DFT results

Task: estimate the r2SCAN result for CdMnSe2 in Cm (-1.6% biaxial strain in the (001) plane).
Answer: lattice constant a 7.207 Å, lattice constant b 4.191 Å, lattice constant c 7.432 Å, density 5.085 g/cm³, mean distance to the nearest neighbour 2.554 Å and shortest distance from Mn to its first shell of neighbours 2.530 Å

Task: estimate the PBEsol result for tetragonal SmAsSe in P4/nmm (-1.2% equibiaxial strain in (001)).
Answer: lattice constant a 3.913 Å, lattice constant c 8.673 Å, density 7.610 g/cm³, mean distance to the nearest neighbour 2.828 Å, shortest distance from Sm to its first shell of neighbours 2.859 Å and longest distance from Sm to its first shell of neighbours 3.138 Å

Task: estimate the PBEsol result for tetragonal PbPr2Sc2O7 in I4/mmm.
Answer: lattice constant a 4.009 Å, lattice constant c 20.52 Å, density 6.957 g/cm³, mean distance to the nearest neighbour 2.141 Å, shortest distance from Pb to its first shell of neighbours 2.835 Å and longest distance from Pb to its first shell of neighbours 3.061 Å

Q: What does r2SCAN+D3(BJ) give for triclinic C14H14N4O6 in P-1 (remark: doubtful: two programs disagree under rVV10)?
A: The lattice constant a is 3.637 Å.
When it is measured, a = 3.671, b = 7.603, c = 12.478 Å (single crystal, 100 K, single-crystal X-ray diffraction, on the paper's own axes).

Q: What does r2SCAN give for Y2SnC in P63/mmc?
A: The lattice constant a is 3.638 Å, the lattice constant c is 15.70 Å, the density is 5.692 g/cm³ and the mean distance to the nearest neighbour is 2.702 Å.

Task: estimate the r2SCAN result for orthorhombic ordered Hf0.5Ti0.5Cr2 in Pmma.
Answer: lattice constant a 4.913 Å, lattice constant b 4.905 Å, lattice constant c 6.942 Å, density 8.624 g/cm³, mean distance to the nearest neighbour 2.569 Å and shortest distance from Hf to its first shell of neighbours 2.857 Å

Q: What does r2SCAN give for orthorhombic NiCu3Ru5 in Imm2 (+1% equibiaxial strain in (001))?
A: The lattice constant a is 3.695 Å, the lattice constant b is 8.052 Å, the lattice constant c is 7.738 Å, the density is 10.88 g/cm³, the mean distance to the nearest neighbour is 2.556 Å and the shortest distance from Ru to its first shell of neighbours is 2.557 Å.

Q: What does HSE06 give for orthorhombic HfTiGe2O8 in Imm2 (-0.75% equibiaxial strain in (001))?
A: The lattice constant a is 6.335 Å, the lattice constant b is 6.436 Å, the lattice constant c is 6.030 Å, the density is 6.748 g/cm³, the mean distance to the nearest neighbour is 1.896 Å and the shortest distance from Ge to its first shell of neighbours is 1.857 Å.

Task: estimate the PBEsol result for tetragonal Ni6AgAu in P4/mmm (in the ferromagnetic phase).
Answer: lattice constant a 3.640 Å, lattice constant c 7.244 Å, density 11.37 g/cm³ and mean distance to the nearest neighbour 2.566 Å

Q: What does PBEsol give for monoclinic BaMnSb2O8 in C2/m (parallel (FM) spin order)?
A: The lattice constant a is 8.356 Å, the lattice constant b is 5.554 Å, the lattice constant c is 7.723 Å, the density is 5.235 g/cm³ and the mean distance to the nearest neighbour is 1.942 Å.

Q: What does r2SCAN+D3(BJ) give for CN2OSe2 in P212121 (at 2 GPa)?
A: The lattice constant a is 4.354 Å, the lattice constant b is 8.253 Å, the lattice constant c is 10.81 Å, the density is 3.659 g/cm³, the mean distance to the nearest neighbour is 1.535 Å and the shortest distance from C to its first shell of neighbours is 1.165 Å.

Q: What does r2SCAN+rVV10 give for orthorhombic C26H18N4Ni in Cmc2_1 (at 2 GPa)?
A: The lattice constant a is 20.02 Å, the lattice constant b is 12.49 Å, the lattice constant c is 6.438 Å, the density is 1.837 g/cm³, the mean distance to the nearest neighbour is 1.169 Å and the shortest distance from N to its first shell of neighbours is 1.321 Å.
When C26H18N4Ni (Cmc21) is measured, a = 20.428, b = 12.905, c = 6.973 Å (150 K, diffraction, on the paper's own axes).